Calculated properties

Compound; Space group; Case; Method; Remark; Result; expt.
monoclinic Ge2N8Si3Sn; C2/m; +3.6% uniaxial strain along [100], other dimensions held; GGA-PBEsol; -; calculated bandgap 0.99 eV; -
SnReS2Se2; P3m1; -; vdW-DF-C09; -; formation enthalpy -0.19 eV per atom; -
Y4NiSn8; Pmm2; -; GGA-PBE; -; max. atomic spin moment ms 0.000 μ_B; -
tetragonal CdS2Zn; P-4m2; at 1.5 GPa; GGA-PBEsol; -; calculated bandgap 1.43 eV; -
hexagonal CrNb3S6; P6322; spins ferromagnetic; GGA-PBEsol; -; "unit-cell parameter a 5.706 Å; lattice parameter c 11.89 Å; ρ_calc 5.182 g/cm³; average nearest-neighbor distance ⟨dNN⟩ 2.393 Å"; CrNb3S6 (hexagonal Nb3CoS6 type, P6322): a = 5.741, c = 12.101 Å (powder x-ray diffraction)
hexagonal GaN5Sr6; P63/mcm; +2% biaxial strain in the (0001) plane; GGA-PBEsol; -; lattice strain perpendicular to the (0001) planes -0.829 %; -
hexagonal Cu4Ge2Zr3; P-62m; +1% uniaxial strain along [1-100]; PW91; -; density of electronic states g(E) within roughly 0.2 eV on either side of the Fermi level 0.374 states/eV per atom; -
MgHfAs2; I-42d; -; rVV10; -; average volume per atom 28.4 Å^3/atom; -
tetragonal NbO6RuSr2; P4/mmm; -; SevenNet-0 (machine-learned potential); -; elastic stiffness c44 51.47 GPa; -
SnPt2Se6; -; sheet, on the lattice of SnPt2S6; GGA-PBEsol; -; E_vac − E_VBM 5.11 eV; -
rhombohedral Fe2O6SrZr; R32; -; GGA-PBEsol; -; total magnetic moment per atom 0.00 μ_B/atom; -
SiGe9; Imm2; -; GGA-PBE; without LO-TO splitting; ω_max(Γ) 369 cm⁻¹; -